crystal; space group; case; functional; remark; result; observed
Ti2SiGe3; C222; +1% biaxial strain in the (001) plane; MACE-MPA-0 (machine-learned potential); -; volume 15.8 Å³ per atom; -
rock-salt tin monosulfide; Fm-3m; -; PW91; -; volume 24.8 Å³ per atom; volume 24.39 Å³/atom (diffraction)
AlBN2; P3m1; +0.75% shear strain between [1-100] and [11-20]; PBE; -; lowest zone-centre optic mode frequency (negative when imaginary) 304.1 cm-1; -
Cu2InAlO4; C2/m; +1.5% shear, axes [001] and [010]; SevenNet-0 (machine-learned potential); -; "strain energy 0.528 meV atom⁻¹; shear stress 0.920 GPa"; -
gold(I) bromide; Fm-3m; -; LDA; -; "c44 3.69 GPa; polycrystalline Poisson's ratio ν (Hill average) 0.476; longitudinal sound speed in the polycrystalline material 2.813 km s⁻¹; polycrystalline transverse sound velocity 0.598 km s⁻¹; elastic-constant Debye temperature TD 73.09 K"; -
GaScN2; P-4m2; -; PBE; -; computed Eg (direct) 2.647 eV; -
SnAl3; Cmmm; -; WC; -; volume 19.4 Å³ per atom; -
Nb3Mo3RhAl; Pmm2; -; LDA; -; density of electronic states g(E) within roughly 0.2 eV on either side of the Fermi level 1.177 states/eV per atom; -
KScTi2O6; Amm2; -; SevenNet-0 (machine-learned potential); -; volume 12.2 Å³ per atom; -
GeSb2SeTe3; -; sheet, +1.5% biaxial strain in its plane; HSE06@PBE; doubtful; ionization potential (IP) 5.23 eV; -
TlCu7O4; C2/m; -; PBE+D4; -; me* 0.18 m_e; -
Ba2NaOsO6; Fm-3m; -; HSE06; -; computed bandgap energy 0.00 eV; -
Cu4InBi; P-6m2; under 8 GPa pressure; PET-OMat-S (machine-learned potential); -; volume 15.7 Å³ per atom; -
MgGeAs2; I-42d; on the lattice of MgSiAs2; MACE-MPA-0 (machine-learned potential); -; "modulus of rigidity (Hill average) 17.42 GPa; modulus of elasticity (Hill average) 48.27 GPa; c11 100.6 GPa; c12 74.13 GPa; c13 66.08 GPa; c33 64.99 GPa"; -
VNbO4; Cmmm; -; PBEsol; -; "density of electronic states g(E) within roughly 0.2 eV on either side of the Fermi level 0.567 states/eV per atom; degree of spin polarisation around EF 82.43 %; largest single-site spin moment (m_max) 1.486 Bohr magnetons"; -
TiRu3Al6; Amm2; at 20 GPa; r²SCAN; -; "a 4.228 Å; cell parameter along the b axis 4.226 Å; c 14.32 Å; crystal density 6.656 g/cm3; mean distance to the closest neighbouring atom 2.499 Å; shortest center-to-vertex distance in the Al coordination polyhedron 2.451 Å"; -
In3Se2S; -; sheet; LDA; -; computed bandgap energy 1.41 eV; -
Pb2TeS; R-3m; uniaxially strained by +2% along [11-20]; PBEsol; -; "a 4.362 Å; c 21.12 Å; crystal density 8.120 g/cm3; mean distance to the closest neighbouring atom 3.021 Å; shortest center-to-vertex distance in the Pb coordination polyhedron 2.964 Å; maximum distance from Pb to its first-shell neighbors 3.197 Å"; -
SnPtS4; -; free-standing 2D crystal, +2% uniaxial strain along the shortest lattice vector; BLYP; -; "strain energy 3.434 meV atom⁻¹; uniaxial stress (tension positive) 1.452 N/m"; -
yttrium orthoaluminate; R-3c; ε_biax = +1% in the (0001) plane, all other strains zero; r²SCAN; -; computed Eg (direct) 5.680 eV; -
H3TeCCl3; P21/c; uniaxially strained by -1% along [010]; r2SCAN+D3(BJ); -; "strain energy 0.066 meV atom⁻¹; uniaxial stress σ (positive in tension) -0.047 GPa"; -
rutile titanium dioxide; P42/mnm; under 2.5 GPa pressure; r²SCAN; -; computed Eg (direct) 2.328 eV; TiO2 (rutile, P42/mnm) at ambient pressure: smallest direct gap 3.2 eV
TiTaAl2; Amm2; -; SCAN; doubtful: it includes the strain energy of another functional's geometry; formation enthalpy -0.37 eV atom⁻¹; -
zirconium ditelluride; P-3m1; +2% (0001) biaxial strain; PBE+D3(BJ); -; lowest zone-centre optic mode frequency (negative when imaginary) 101.6 cm-1; -
SnCSi; P3m1; -; PET-OMAD-S (machine-learned potential); -; volume 17.9 Å³ per atom; -
Ba2TiSnO6; P4/mmm; -1% biaxial strain in the (001) plane; MACE-MPA-0 (machine-learned potential); -; volume 13.7 Å³ per atom; -
Ba2HfO4; I4/mmm; at 8 GPa; MACE-MPA-0 (machine-learned potential); -; volume 16.1 Å³ per atom; -
TaWS4; -; free-standing 2D crystal, in-plane uniaxial ε = -0.75%, ⊥ shortest lattice translation; PBEsol; -; "a 3.237 Å; cell parameter along the b axis 5.571 Å; mean distance to the closest neighbouring atom 2.411 Å; thickness between the outermost atoms 3.127 Å; shortest center-to-vertex distance in the Ta coordination polyhedron 2.435 Å; maximum distance from Ta to its first-shell neighbors 2.449 Å"; -
AlInO3; R-3c; -; HSE03; -; computed bandgap energy 3.26 eV; -
K2MgO2; Immm; constrained to the K2PdO2 lattice; PBEsol; without LO-TO splitting; top zone-centre optical mode 524 cm-1; -
Y2Sc2AlN5; Cm; -3.6% uniaxial strain along [100], other dimensions held; PET-MAD-S 1.6+D3(BJ) (machine-learned potential); -; "strain energy 19.43 meV atom⁻¹; uniaxial stress σ (positive in tension) -15.00 GPa"; -
BaScIr6Si4; P6/mmm; under 3 GPa pressure; PBEsol; doubtful; density of electronic states g(E) within roughly 0.4 eV on either side of the Fermi level 0.333 states/eV per atom; -